First-principles data

| crystal | symmetry | system | functional | remark | result | measured |
|---|---|---|---|---|---|---|
| orthorhombic Mn2Co2PdNi3 | Pmm2, orthorhombic | - | WC | - | atomic volume 11.4 Å³ per atom | - |
| rhombohedral RbLuPI | R3m, rhombohedral | at a pressure of 4 GPa | DFT-PBEsol | - | average electron effective mass 0.63 m₀ | - |
| orthorhombic GaB5N3P3 | Amm2, orthorhombic | - | r2SCAN+rVV10 | - | formation energy per atom -0.15 eV/atom | - |
| monoclinic ordered NiGe0.125Si0.875 | Pm, monoclinic | uniaxially strained by +4.5% along [100] | DFT-PBEsol | - | electronic density of states near the Fermi level (within about 0.4 eV) 0.302 states/eV per atom; stress along the uniaxial loading direction (positive for tension) 4.109 GPa | - |
| Sr2TiNbO6 | I4/m | +2% uniaxial strain along [100], other dimensions held | MACE-MPA-0 (machine-learned potential) | - | strain energy Es 4.201 meV atom⁻¹; stress along the uniaxial loading direction (positive for tension) 5.078 GPa | - |
| monoclinic PbZn2SeTe2 | Cm, monoclinic | - | SevenNet-0 (machine-learned potential) | - | lowest optical phonon frequency at Γ (imaginary shown as negative) 14.04 cm^-1 | - |
| tetragonal VTaO4 | I-4m2, tetragonal | biaxial ε∥ = -1%, (110) plane | DFT-PBE | - | electronic density of states near the Fermi level (within about 0.2 eV) 0.408 states/eV per atom; spin polarisation near the Fermi level 90.40 %; highest spin magnetic moment among all atomic sites 2.032 Bohr magnetons | - |
| K2CdF2Br2 | P4/mmm | - | r2SCAN+D3(BJ) | - | formation energy per atom -2.28 eV/atom | - |
| tetragonal Ca2CrO2Cl2 | I4/mmm, tetragonal | - | SevenNet-0 (machine-learned potential) | not the ground state | c11 98.77 GPa; c12 60.79 GPa; c13 25.90 GPa; c33 57.48 GPa; c44 -15.00 GPa | - |
| tetragonal GdBi2O4Br | P4/mmm, tetragonal | - | DFT-PBE | - | calculated band-gap energy 1.08 eV | - |
| tetragonal Cs2NaInI6 | P4/mmm, tetragonal | at a pressure of 1.5 GPa | DFT-HSE06 | doubtful: the step to a band edge, which was taken from another method's bands, may not hold here | calculated lowest direct bandgap 0.686 eV | - |
| orthorhombic lanthanum nickel carbide (LaNiC2) | Amm2, orthorhombic | - | DFT-r2SCAN | - | calculated band-gap energy 0.00 eV | band gap = 0 eV (a metal, no gap) |
| cubic CoFe | Pm-3m, cubic | at a pressure of 6 GPa | DFT-PBE | - | calculated band-gap energy 0.00 eV | CoFe (phase not stated) at ambient pressure: band gap = 0 eV (metallic, no gap) |
| rhombohedral Y3In2N5 | R-3m, rhombohedral | - | AM05 | - | harmonic average of the effective mass of holes over crystal directions 0.593 m₀ | - |
| InGaAs2 | Cm | Cm order with 61% unlike pairs | PET-MAD-S 1.6+D3(BJ) (machine-learned potential) | - | atomic volume 25.1 Å³ per atom | - |
| trigonal ordered In0.25Ga0.75Te | P3m1, trigonal | - | PET-MAD-S 1.6+D3(BJ) (machine-learned potential) | - | lowest optical phonon frequency at Γ (imaginary shown as negative) 19.26 cm^-1 | - |